GaAlAs2 in P3m1 | DFT-PBEsol (remark: without LO-TO splitting) | top optical phonon: 354 cm-1
rocksalt ZrN | DFT-r2SCAN | density of states within about 0.2 eV of the Fermi level: 0.327 states/eV per atom | mean Fermi velocity: 10.41 10⁵ m/s | Drude plasma energy (mean over directions): 8.873 eV | resistivity times mean free path, ρλ (mean over directions): 6.692 10⁻¹⁶ Ω m²; vs lab value: ZrN (Fm-3m): plasma energy = 7.66 eV (film, 295 K, Drude-Lorentz fit to published optical spectra)
AlGa2SbAs2 in P3m1 | PET-MAD-S 1.6 (machine-learned potential) | elastic constant C44: 32.24 GPa | Poisson's ratio (Hill average): 0.249 | Vickers hardness (empirical estimate): 5.437 GPa | longitudinal speed of sound in a polycrystal: 4.701 km/s | transverse speed of sound in a polycrystal: 2.716 km/s | elastic Debye temperature: 307.7 K
Mo4Se5Te3 in Pm, (001) in-plane biaxial strain of -1% | PBE+D3(BJ) | longest distance from Mo to its first shell of neighbours: 2.706 Å | strain normal to the (001) plane: 0.480 %
WHfS4 in P-6m2 | DFT-r2SCAN (remark: doubtful) | density of states within about 0.2 eV of the Fermi level: 0.134 states/eV per atom
Cd3SeTe2 in Imm2 | PET-OMat-S (machine-learned potential) | shear modulus (Hill average): 14.00 GPa | Young's modulus (Hill average): 37.31 GPa | Poisson's ratio (Hill average): 0.332 | longitudinal speed of sound in a polycrystal: 3.199 km/s | transverse speed of sound in a polycrystal: 1.603 km/s | elastic Debye temperature: 165.1 K
Co3CdN in Pm-3m, non-spin-polarized | DFT (LDA) (remark: doubtful: it includes the strain energy of another functional's geometry) | energy relative to the ferromagnetic start: -6.11 meV per Co atom
HfC in Fm-3m, on the lattice of TaC | PET-OMat-S (machine-learned potential) | shear modulus (Hill average): 232.1 GPa | Young's modulus (Hill average): 575.9 GPa | elastic constant C11: 796.8 GPa | elastic constant C12: 156.1 GPa | elastic constant C44: 186.7 GPa | Poisson's ratio (Hill average): 0.240; vs lab value: unstrained HfC (B1 NaCl, Fm-3m): shear modulus = 195 GPa (298 K), C12 = 114 GPa (298 K), C44 = 180 GPa (298 K); unstrained HfC (Fm-3m): C11 = 500 GPa; unstrained HfC (cubic, Fm-3m): Poisson's ratio = 0.18; unstrained HfC (rocksalt, Fm-3m): Young's modulus = 420 GPa (298 K)
GeSiC2 in P63mc, using the SnSiC2 cell parameters | GW (G0W0 from PBE) | theoretical band gap: 2.68 eV
delafossite YCuO2 in R-3m, at 1.5 GPa | mBJ (remark: doubtful) | hole mass (harmonic mean over directions): 3.131 m_e
Mg2CdZn3O6 in P3m1, (11-20) in-plane biaxial strain of -1.2% | DFT-PBEsol | mean electron mass: 0.24 m_e
LaLuO3 in P3m1, uniaxial [0001] strain of +1.6% | GW (G0W0 from PBE) (remark: doubtful) | theoretical smallest direct gap: 5.277 eV; vs lab value: unstrained LaLuO3 (perovskite, Pnma): optical gap = 5.6 eV
Al5C3N in P63mc | PET-OMat-S (machine-learned potential) | energy of formation: -0.39 eV/atom
MnCo2NiB2 in Cm | PET-OMat-S (machine-learned potential) | energy of formation: -0.27 eV/atom
Ta2O5 in Pmm2 | GLLB-SC | theoretical smallest direct gap: 4.866 eV; vs lab value: Ta2O5 (Amm2): band gap = 4.0 eV (powder, diffuse reflectance)
Sb2Te3 in C2/m | r2SCAN+D3(BJ) | volume: 33.2 Å³/atom; vs lab value: Sb2Te3 (R-3m): volume = 31.24 Å³/atom (diffraction)